DFT results

CuAl2-type iron digermanide; DFT (r2SCAN); magnetic moment: 0.00 μB per atom
hexagonal ThNiRhH (No. 187); DFT (r2SCAN); formation energy: -0.48 eV per atom
monoclinic KNdPdO3 (No. 12); hybrid DFT (HSE06) (remark: 4f levels left out); computed band gap: 2.42 eV
rhombohedral Li2CeCu2Ge2 (No. 166); the learned potential PET-OMATPES, at its own relaxed structure and not DFT's; volume in a learned potential, at its own relaxed structure: 17.13 Å³ per atom; formation energy in a learned potential, at its own relaxed structures: -0.483 eV per atom; energy above rivals in a learned potential, at its own relaxed structures: 20 meV per atom
tetragonal LiZrIn2 (No. 123); isotropic Eliashberg theory in PBEsol; superconducting temperature by isotropic Eliashberg theory: 0.6 K
tetragonal yttrium oxybromide (No. 129); hybrid DFT (HSE06); computed band gap: 5.69 eV
tetragonal Sc2TcAg2 (No. 139), pair: Ag Tc; PET-MAD scaled to r2SCAN, in a cluster expansion on structures that the potential relaxed and DFT didn't; share of antisites at 1000 K by a learned potential's cluster expansion, scaled to DFT: 0.0 %; ordering energy by a learned potential's cluster expansion, scaled to DFT: 152 meV per atom
orthorhombic molybdenum trioxide; r2SCAN+rVV10; lowest optical vibration: 51 cm⁻¹; highest vibration at Γ, with the longitudinal shift: 1061 cm⁻¹
tetragonal Ba2AuH2 (No. 139); DFT (r2SCAN); volume: 25.0 Å³ per atom
Y2SbO2 (I4/mmm); r2SCAN+rVV10; density: 5.68 g/cm³; energy above competing phases: -28 meV/atom; cohesive energy: 6.45 eV/atom; states at Fermi level: 0.13 per eV per atom
SrPt2P (P6222); DFT (r2SCAN); width of the hyperbolic range of photon energy: 0.00 eV; chroma C*: 6; lightness L*: 75; redness a*: 2; yellowness b*: 5; least plasma energy over polarisations: 2.47 eV
monoclinic Cs2NbSbO6 (No. 11), temperature: 300; Boltzmann equation in PET-OMAD, on a structure that the potential relaxed and DFT didn't; share of the lattice thermal conductivity that is tunnelling between modes at 300 K by the Boltzmann equation in a learned potential: 29 %; share of the heat-carrying phonons' scattering that is by four-phonon collisions at 300 K by the Boltzmann equation in a learned potential: 19 %; free path beyond which half of the heat is carried at 300 K by the Boltzmann equation in a learned potential: 2.2 nm
tetragonal Tl4HgI2Br4 (No. 128); r2SCAN+rVV10; density: 7.31 g/cm³; energy above competing phases: 6 meV/atom; cohesive energy: 2.51 eV/atom
tetragonal Ac2RuZn (No. 123); DFT (r2SCAN); density: 9.36 g/cm³; cohesive energy: 3.80 eV/atom; states at Fermi level: 0.772 per eV per atom
monoclinic CaThTa2O8 (No. 5); hybrid DFT (HSE06); computed band gap: 5.81 eV
tetragonal calcium monofluoride (No. 129); DFT (PBEsol); phonon-limited resistivity at 300 K along the best direction: 4.75 μΩ cm; ratio of the highest to the lowest resistivity by direction: 61.95; phonon-limited resistivity at 77 K by Ziman's formula: 0.99 μΩ cm; rise of the phonon-limited resistivity with temperature at 300 K: 0.374 % per K; Drude lifetime of the electrons at 300 K: 60.1 fs; plasma energy in PBEsol: 3.39 eV
NaLiMoO4 (Imma); r2SCAN, of the electrons alone; refractive index: 1.734; birefringence: 0.035
tetragonal BaAl2Te4 (No. 97); G0W0 with spin-orbit coupling; computed band gap: 2.63 eV
monoclinic Pb2HgO2I2 (No. 12); r2SCAN+rVV10; lowest optical vibration at Γ: 45 cm⁻¹; highest vibration at Γ, with the longitudinal shift: 541 cm⁻¹; least principal static permittivity: 13.79
tetragonal Sc2ZrN3 (No. 129); DFT (r2SCAN); density: 5.32 g/cm³; energy above competing phases: 18 meV/atom; cohesive energy: 6.81 eV/atom; states at Fermi level: 0.16 per eV per atom
tetragonal ThZr2GeO8 (No. 121); hybrid DFT (HSE06); computed band gap: 5.63 eV
trigonal ordered Sn1.5Si0.5SF3 (No. 157); r2SCAN+rVV10; volume: 17.5 Å³ per atom
tetragonal ThRe2Si2 (No. 139); DFT (r2SCAN); density: 12.32 g/cm³; energy above competing phases: 94 meV/atom; cohesive energy: 6.59 eV/atom; states at Fermi level: 0.90 per eV per atom
tetragonal KAuS2 (No. 127); DFT (r2SCAN); computed band gap: 1.27 eV
monoclinic titanium trisulfide (No. 11); DFT (r2SCAN); volume: 19.3 Å³ per atom; vs expt.: volume = 18.12 Å³/atom (293 K, diffraction)
orthorhombic Ca2AcHF6 (No. 44); DFT (PBEsol); volume: 13.1 Å³ per atom
monoclinic NaAlSi2S6 (No. 9), temperature: 300; Boltzmann equation in PET-MAD, on a structure that the potential relaxed and DFT didn't; mean lattice thermal conductivity at 300 K by the Boltzmann equation in a learned potential: 0.95 W/(m K); lattice thermal conductivity in its best direction at 300 K by the Boltzmann equation in a learned potential: 1.27 W/(m K); lattice thermal conductivity in its worst direction at 300 K by the Boltzmann equation in a learned potential: 0.61 W/(m K); ratio of the best direction's lattice thermal conductivity to the worst's at 300 K by the Boltzmann equation in a learned potential: 2.08; mean lattice thermal conductivity with one isotope of each element at 300 K by the Boltzmann equation in a learned potential: 0.96 W/(m K); mean width of the phonons, as a share of their frequency, at 300 K by the Boltzmann equation in a learned potential: 4.2 %
trigonal Sc2MoO6 (No. 162); r2SCAN+rVV10 with independent particles and HSE06's gap, where absorption reaches 1 per μm; photon energy at which absorption reaches 1 per μm: 3.03 eV
cubic ordered BaMg0.25Cd0.75 (No. 229); DFT (PBEsol); logarithmic mean energy of the phonons that couple: 6.9 meV; London penetration depth without defects: 57 nm; coherence length without defects: 2613 nm; product of λ and the phonons' mean square energy: 32 meV²
trigonal Ba2Pd (No. 164); DFT (r2SCAN); magnetic moment: 0.00 μB per atom
Ba2ZrSnO6 (P4/mmm); DFT (r2SCAN); magnetic moment: 0.00 μB per atom
tetragonal aluminum niobate (No. 109); DD-r2SCANH with spin-orbit coupling; excess of the least direct gap over the band gap by DD-r2SCANH: 0.00 eV